CdSb-type zinc monoarsenide, -2.4% uniaxial strain along [010] / r2SCAN / lowest zone-center optical phonon frequency (negative if imaginary): 55.83 cm-1 / isotropic average of the lattice thermal conductivity tensor at room temperature: 3.215 W/(m K) / isotropic average of the lattice thermal conductivity tensor at room temperature in the absence of isotopic disorder: 3.230 W/(m K); vs measured: unstrained ZnAs (Pbca): thermal conductivity 2 W/(m K) (295 K, total conductivity measured at 2-400 K)
ScPt5Si (P4/mmm, #123) / PET-MAD-S 1.6 (machine-learned potential) / Voigt–Reuss–Hill shear modulus: 79.06 GPa / VRH Young's modulus: 207.6 GPa / elastic stiffness coefficient c11: 281.5 GPa / elastic stiffness coefficient c12: 156.9 GPa / elastic stiffness coefficient c13: 123.5 GPa / elastic stiffness coefficient c33: 296.1 GPa
MgHfN2 (P3m1, #156) / r2SCAN / average volume per atom: 12 Å^3/atom
HfNi2Si2 (I4/mmm, #139), at 5 GPa / HSEsol / average volume per atom: 13 Å^3/atom
Sc2TiZn3 (Cmmm, #65) / HSE03 / average volume per atom: 18 Å^3/atom
In6Al2P5As3 (Cm) / PET-OMat-S (machine-learned potential) / formation enthalpy: -0.3 eV atom⁻¹
MgCu2SiSe4 (I-42m, #121) / PET-OMat-S (machine-learned potential) / elastic stiffness coefficient c44: 34.14 GPa / Poisson's ratio (Voigt–Reuss–Hill average): 0.322 / polycrystalline longitudinal elastic wave velocity vl: 4.523 km/s / S-wave velocity of the polycrystalline material: 2.319 km/s / Debye temperature (elastic): 274.0 K
CoPtSe4 (P2/m, #10), +3% uniaxial strain along [010] / SG4 / D(E) averaged from about 0.2 eV below to about 0.2 eV above EF: 0.348 states/eV per atom
In3PAs2 (I-4m2) / mBJ / hole effective mass mh* harmonically averaged over directions: 0.150 mₑ
TiHf2B6 (P6/mmm, #191), on the lattice of ScHf2B6 / LDA / D(E) averaged from about 0.2 eV below to about 0.2 eV above EF: 0.122 states/eV per atom
InVO4 (Cmcm) / PBEsol (remark: without LO-TO splitting) / highest phonon wavenumber at q = 0 (without LO–TO splitting): 929 cm-1; vs measured: highest zone-centre phonon 918 cm⁻¹ (Raman)
MgCdZn2Se4 (P-42m) / r2SCAN / average volume per atom: 25 Å^3/atom
Sb2STeSe (P2/m, #10) / r²SCAN+rVV10 / lattice parameter a: 7.032 Å / cell parameter along the b axis: 4.074 Å / lattice parameter c: 10.03 Å / ρ_calc: 5.699 g/cm³ / average nearest-neighbor distance ⟨dNN⟩: 2.828 Å / ∠(a, c) of the conventional cell: 102.1 deg
ZnPbP2 (P-4m2, #115) / PBEsol / formation enthalpy: 0.0 eV atom⁻¹
SrCuYSe3 (P21/m) / PBEsol / compression modulus: 52 GPa
SOCl2 (P21/m) / PBEsol+D3(BJ) (remark: doubtful) / me*: 2.40 mₑ